Os2ReYSi2 in Cmmm, orthorhombic, 1.5 GPa; optB86b-vdW; calculated electronic band gap 0.00 eV
Na2NiTiO4 in P2/m, +1.5% biaxial strain in the (100) plane, other dimensions held; HSE06; calculated electronic band gap 2.99 eV
ordered CdS0.8Se0.2 in Cm, monoclinic, under biaxial strain of +3% in the (010) plane, other dimensions fixed; PBEsol; calculated electronic band gap 0.62 eV
TiZrSr2O6 in P4/mmm, tetragonal; rSCAN; calculated electronic band gap 2.73 eV
hexagonal-diamond Ge in P63/mmc, hexagonal, [11-20], [0001] shear strain component = +2.4%; PBEsol0 (remark: doubtful: the step to a band edge, which was taken from another method's bands, may not hold here); calculated electronic band gap 0.00 eV
ordered Ga0.5Al0.5Sb in P-4m2, tetragonal; TPSS; calculated electronic band gap 0.49 eV
ordered PbS0.375Se0.625 in Pmm2, orthorhombic; r2SCAN; calculated electronic band gap 0.62 eV
Cd3ZnBe2Se6 in P1, triclinic; PBEsol; calculated electronic band gap 1.26 eV
GaInPAs in R3m, rhombohedral, uniaxial strain ε = +1.5% along [0001]; PBEsol; calculated electronic band gap 0.00 eV
AlGaYN3 in Imm2, orthorhombic, ε_biax = +2.4% in the (001) plane; PBEsol; calculated electronic band gap 1.38 eV
layered LiCoO2 in R-3m, +1.5% uniaxial strain along [0001]; revPBE; calculated electronic band gap 1.02 eV
Bi4SSeTe4 in C2/m, monoclinic, 8 GPa; HSE06 (remark: doubtful: the gap is so narrow that the bands may be crossed or inverted); calculated electronic band gap 0.12 eV
Cd2HfPbO6 in I4/m; mBJ; calculated electronic band gap 2.23 eV
BiTeCl in P63mc, +3% biaxial strain in the (0001) plane; r²SCAN+D3(BJ); calculated electronic band gap 1.21 eV; vs observed: unstrained BiTeCl (polar hexagonal layered, P63mc): band gap = 0.7 eV (optical spectroscopy)
V2MoRu in Fm-3m, at 4.5 GPa; PBEsol; calculated electronic band gap 0.00 eV
Ga8Y3 in Immm, orthorhombic; r2SCAN; calculated electronic band gap 0.00 eV
orthorhombic MgSiN2 in Pna21; HSE06@PBE; calculated electronic band gap 5.35 eV; vs observed: band gap = 5.6 eV (wurtzite-type superstructure, orthorhombic, powder, X-ray absorption and emission spectroscopy)
Mg2GeSiO6 in R3, +3% shear strain between [11-20] and [0001]; PBEsol; calculated electronic band gap 4.21 eV
ordered MoS1.5Te0.5 in P3m1, trigonal, P3m1-type order, 14% pairs of dissimilar atoms; LDA; calculated electronic band gap 0.26 eV
CdI2-type FeBr2, uniaxial strain ε = +1% along [11-20]; rev-vdW-DF2; calculated electronic band gap 0.00 eV
ordered Ge0.25Si0.75 in R3m, rhombohedral, ε_biax = +1.5% in the (0001) plane; r2SCAN; calculated electronic band gap 0.66 eV
ordered InAs0.5Sb0.5 in Pmn21, orthorhombic; HSE06 (remark: doubtful: the step to a band edge, which was taken from another method's bands, may not hold here); calculated electronic band gap 0.00 eV; vs observed: InAs0.5Sb0.5 (alloy, zinc blende, F-43m): band gap = 0.11 eV (film, 5 K, magneto-infrared transmission)
wurtzite BeTe, ε_biax = -0.75% in the (0001) plane; WC; calculated electronic band gap 2.03 eV; vs observed: unstrained BeTe (F-43m): band gap = 2.8 eV (indirect)
ZrSiO4 in P21/c, monoclinic; PBEsol; calculated electronic band gap 2.59 eV; vs observed: ZrSiO4 (phase not stated): band gap = 6.5 eV